[HISS] NiO in Fm-3m (remark: not the ground state): computed largest eigenvalue gap in the neighborhood of the Fermi level = 4.169 eV, computed E_LUMO − E_HOMO = 4.169 eV, maximum local spin moment = 1.782 μ_B [experiment: band gap = 4.3 eV (rocksalt (cubic)), ordered moment = 1.8 μB (rock salt, for Ni, approximate)]
[PBEsol] MoCs2OBr5 in I4mm (remark: without LO-TO splitting): highest phonon wavenumber at q = 0 (without LO–TO splitting) = 959 cm-1
[optB88-vdW] lanthanum rhodium zinc phosphide La2Rh3ZnP4 in P-4m2, neutral Rh monovacancy (V_Rh) (5-fold site), 30-site supercell, all Δμ = 0 relative to the elemental phases (remark: doubtful: it includes the strain energy of another functional's geometry): defect formation enthalpy ΔHf = 1.86 eV
[r2SCAN+rVV10] NiNa4TeO6 in P-1: maximum local spin moment = 1.669 μ_B
[PBEsol] KLaSSe in R3m: elastic Debye temperature θD = 249.2 K
[HSEsol] (010)-oriented AuCsClF2 surface in C2/m, 9.8 Å thick film: IP = 7.13 eV
[r2SCAN] Ni-In compound Ni2In3 in P-3m1, Re replacing Ni (Re_Ni), substituted fraction x = 1/12: a-axis lattice constant = 4.411 angstrom, cell length c = 5.308 angstrom, mean distance between the dopant and its 11 nearest neighbours = 2.792 angstrom, relative variation of the volume per atom = 1.681 %
[HSE06] Rh-Al compound Rh4Al in I4/m, (110) facet, 8.4 Å thick film: average DOS within approximately ±0.2 eV of the Fermi level = 0.613 states/eV per atom
[r2SCAN] trimolybdenum phosphide in C2: a-axis lattice constant = 10.92 angstrom, cell parameter along the b axis = 9.800 angstrom, cell length c = 4.817 angstrom
[PBEsol] Pd-Au compound PdAu, thin film exposing the (100) face, thickness ≈ 9 Å, indexed as {0001} in the underlying hexagonal cell, Ag substituted for the outermost Au: average DOS within approximately ±0.2 eV of the Fermi level = 0.699 states/eV per atom
[HSE06+D3] Mo2Sn2S5Se3 in Cm: computed E_gap = 0.90 eV
[r2SCAN] MgCdZn2O4 in I-4m2: average volume per atom = 10.6 Å^3/atom